{"formula": "AgAlS2", "sg": "Pna21", "case": "+3% uniaxial strain along [001]", "xc": "HSE06 hybrid DFT", "mean electron effective mass [electron masses]": 0.24}
{"formula": "Ti₄CoCu₈Al₃", "sg": "P4/mmm, no. 123", "xc": "HSE06 hybrid DFT", "remark": "doubtful: the cells may be in different spin or electronic states, so their differences needn't come from the stated change", "net magnetic moment [μB per atom]": 0.4}
{"formula": "B2 VRu", "case": "-1.2% uniaxial strain along [111]", "measured": "unstrained VRu (CsCl type, Pm-3m): band gap = 0 eV (a metal, no gap)", "xc": "HSE06 hybrid DFT", "theoretical band gap [eV]": 0.0}
{"formula": "CsCl-type CaO", "xc": "SCAN+rVV10", "hole mass (harmonic mean over directions) [m_e]": 0.736}
{"formula": "ordered Ge₂.₅Si₁.₅C₃", "sg": "Cm, no. 8", "case": "-1% biaxial strain in the (001) plane", "xc": "PET-OMat-S (machine-learned potential)", "volume [Å³ per atom]": 13}
{"formula": "BaPtGe3", "sg": "I4mm", "xc": "HSE06 hybrid DFT", "density of states within about 0.2 eV of the Fermi level [states/eV per atom]": 0.283}
{"formula": "NiPtAg₄Cu₁₀", "sg": "Pm, no. 6", "case": "-1.5% uniaxial strain along [001]", "xc": "r2SCAN meta-GGA", "lattice constant a [Å]": 4.599, "lattice constant b [Å]": 2.712, "lattice constant c [Å]": 16.89, "density [g/cm³]": 10.44, "mean distance to the nearest neighbour [Å]": 2.554, "shortest distance from Ag to its first shell of neighbours [Å]": 2.659}
{"formula": "Mg2Zn3SSe4", "sg": "R3m", "case": "-1.5% biaxial strain in the (10-10) plane", "xc": "r2SCAN meta-GGA", "mean electron effective mass [electron masses]": 0.18}
{"formula": "ZnBe₂S₃", "sg": "Cc, no. 9", "xc": "HSE06 hybrid DFT", "onset of strong absorption (10 per μm) [eV]": 5.616, "reflectance at 589 nm [%]": 15.32, "refractive index at 589 nm": 2.287, "extinction coefficient at 589 nm": 0.000, "refractive index at 193 nm": 3.538, "extinction coefficient at 193 nm": 0.673}
{"formula": "NbMn₂Ga", "sg": "Fm-3m, no. 225", "case": "spins alternating (001) planes", "xc": "r2SCAN meta-GGA", "theoretical band gap [eV]": 0.0}
{"formula": "Sc2PdCu2", "sg": "I4/mmm", "xc": "PET-MAD-S 1.6 (machine-learned potential)", "bulk modulus [GPa]": 99}
{"formula": "YFe2Ge2", "sg": "I4/mmm", "case": "+1.5% biaxial strain in the (001) plane", "measured": "unstrained YFe2Ge2 (I4/mmm): band gap = 0 eV (a metal, no gap)", "xc": "PBEsol+DMFT", "theoretical band gap [eV]": 0.0}
{"formula": "ScSb3Se4Te2", "sg": "Cm", "xc": "r2SCAN+rVV10", "remark": "doubtful: it includes the strain energy of another functional's geometry", "formation energy [eV per atom]": -0.6}
{"formula": "Mg2NbN3", "sg": "Cmce", "xc": "SCAN+rVV10", "theoretical smallest direct gap [eV]": 1.771}
{"formula": "Na₆Si₂O₇", "sg": "P2/c, no. 13", "xc": "optB88-vdW", "remark": "doubtful", "hole mass (harmonic mean over directions) [m_e]": 6.707}
{"formula": "RbNaBi₂Ti₄O₁₂", "sg": "Amm2, no. 38", "xc": "SevenNet-0 (machine-learned potential)", "remark": "without LO-TO splitting", "highest zone-center phonon frequency [cm⁻¹]": 835}